We ran DFT (LDA) on β-Sn (I4₁/amd, No. 141) (+1% (110) biaxial strain) and found that its mean atomic volume is 27 Å³ per atom. Experiment gives unstrained Sn (I41/amd) a volume of 27.06 Å³/atom (298 K, diffraction).
We ran BEEF-vdW on NbAg₄ (I4/m, No. 87) (-3% (001) biaxial strain) (remark: without LO-TO splitting) and found that its ω_max(Γ) is 180 cm-1.
We ran DFT (LDA) on YOs (P6₃/mmc, No. 194) and found that its near-Fermi-level density of states (DOS, window half-width ≈ 0.2 eV) is 0.384 states/eV per atom and its mean carrier speed at the Fermi energy is 7.266 10⁵ m/s.
When YGaAl₃N₅ (Imm2, No. 44) is calculated with r2SCAN+D3(BJ), the mean clamped-ion dielectric constant is 5.167 and the directionally averaged long-wavelength refractive index is 2.273.
We ran r2SCAN+D3(BJ) on YFClI (R3m, No. 160) and found that its E_form is -3.0 eV per atom.
When BeHg3S2Se2 (Fmm2) (+1% biaxial strain in the (001) plane) is calculated with DFT (r2SCAN), the calculated minimum direct band gap is 0.552 eV.
When Pb2Ge3SeTe4 (Imm2) is calculated with GW (G0W0@r2SCAN), the calculated minimum direct band gap is 0.805 eV.
When CoPd3 (P4/mmm) (+2% biaxial strain in the (001) plane, other dimensions held) is calculated with hybrid DFT (HSE06) (remark: doubtful), the strain energy is 9.667 meV atom⁻¹.
When Cs₂PdH₆ (Fm3̄m, No. 225) is calculated with DFT (r2SCAN), the mean atomic volume is 20 Å³ per atom.
We ran rVV10 on hcp Ar (P63/mmc) (at 8 GPa) and found that its calculated minimum direct band gap is 9.299 eV. In experiments on Ar (fcc, Fm-3m) at ambient pressure, the band gap is 14.2 eV.
We ran vdW-DF on WV₂S₆ (R3̄, No. 148) and found that its E_form is -1.0 eV per atom.
When PtPd2In3 (P4/mmm) is calculated with rVV10, the near-Fermi-level density of states (DOS, window half-width ≈ 0.2 eV) is 0.415 states/eV per atom.
When HgPb₂I₂Cl₂ (Cm, No. 8) is calculated with hybrid DFT (HSE06), the calculated band gap is 2.3 eV.
When BaCu₂O₃ (Cmmm, No. 65) is calculated with DFT-PBEsol, the mean atomic volume is 15 Å³ per atom.
When CaRhSi₅ (P4/mmm, No. 123) is calculated with DFT (LDA), the E_form is -0.3 eV per atom.
When AgAlO₂ (P6₃/mmc, No. 194) (+1% [0001] uniaxial strain) is calculated with HSE06+BSE, the 589 nm refractive index with excitonic contributions included is 2.476.
When ordered Cd₀.₄Hg₀.₆Te (R3m, No. 160) is calculated with SevenNet-l3i5 (machine-learned potential) (remark: without LO-TO splitting), the ω_max(Γ) is 138 cm-1.
When Ti₄AlC₂As (P6̄m2, No. 187) is calculated with DFT (r2SCAN), the density is 4.847 g/cm^3, the mean distance to the closest neighbouring atom is 2.287 Å, the lattice parameter a is 3.121 Å, the cell length c is 12.89 Å and the ⟨dNN⟩ (Ti site, 3-fold coordination) is 2.131 Å.
When In₆P₄SbAs (Cm, No. 8) (+1.5% (010) biaxial strain) is calculated with hybrid DFT (HSE06), the calculated minimum direct band gap is 0.194 eV, the strain energy is 5.070 meV atom⁻¹ and the average in-plane stress (tensile positive) is 2.001 GPa.
When ordered Ga₀.₄Al₀.₆N (I4/mmm, No. 139) (+2.4% shear, axes [110] and [001]) is calculated with PET-MAD-S 1.6 (machine-learned potential), the average κL at 300 K is 17.29 W/(m K), the lattice thermal conductivity κ⊥ (normal to c) at 300 K is 19.18 W/(m K) and the isotropic average of the lattice thermal conductivity tensor at 300 K in the absence of isotopic disorder is 17.37 W/(m K).
When MgSnPAs (Cc) is calculated with MGGAC, the directionally averaged hole effective mass (harmonic mean) is 0.354 mₑ.
We ran DFT-PBEsol on InGa₄PSb₄ (I4̄, No. 82) and found that its E_form is -0.1 eV per atom.
When LiTiRuAs (F4̄3m, No. 216) is calculated with DFT (r2SCAN), the directionally averaged hole effective mass (harmonic mean) is 0.766 mₑ.
When Ga₇P₃As₂Sb₂ (R3m, No. 160) is calculated with r2SCAN0+SOC, the mean atomic volume is 23 Å³ per atom.
When Ga4BiAs3 (P-43m) is calculated with DFT (r2SCAN), the mean atomic volume is 25 Å³ per atom.
We ran hybrid DFT (HSE06) on HfTaNbMo3 (Cmm2) and found that its near-Fermi-level density of states (DOS, window half-width ≈ 0.2 eV) is 0.745 states/eV per atom.
We ran DFT (r2SCAN) on PtGeSi (P4/nmm, No. 129) and found that its phonon contribution to the basal-plane electrical resistivity at 300 K is 21.60 μΩ·cm, its c-axis resistivity due to electron-phonon scattering at 300 K is 18.98 μΩ·cm, its electron-phonon mass enhancement parameter λ is 0.587 and its mean free path of electrons at 300 K is 7.319 nm.
When K₃Ag₃Bi₂ (R3̄m, No. 166) is calculated with DD-r2SCANH, the calculated band gap is 1.8 eV.
When In7NP6 (R3m) is calculated with DFT-PBEsol, the E_form is -0.1 eV per atom.
When InAlPAs (R3m, No. 160) (-1% (0001) biaxial strain) is calculated with PET-MAD-S 1.6 (machine-learned potential), the average κL at 300 K is 33.92 W/(m K), the lattice thermal conductivity κ⊥ (normal to c) at 300 K is 35.77 W/(m K), the c-axis lattice thermal conductivity at 300 K is 30.24 W/(m K) and the isotropic average of the lattice thermal conductivity tensor at 300 K in the absence of isotopic disorder is 34.00 W/(m K).
We ran PBEsol+SOC on Ag₃AsSe₄ (P4̄3m, No. 215) (remark: doubtful) and found that its near-Fermi-level density of states (DOS, window half-width ≈ 0.2 eV) is 0.418 states/eV per atom.
We ran DFT-PBEsol on CuAlSeS (Cc, No. 9) and found that its calculated band gap is 1.3 eV.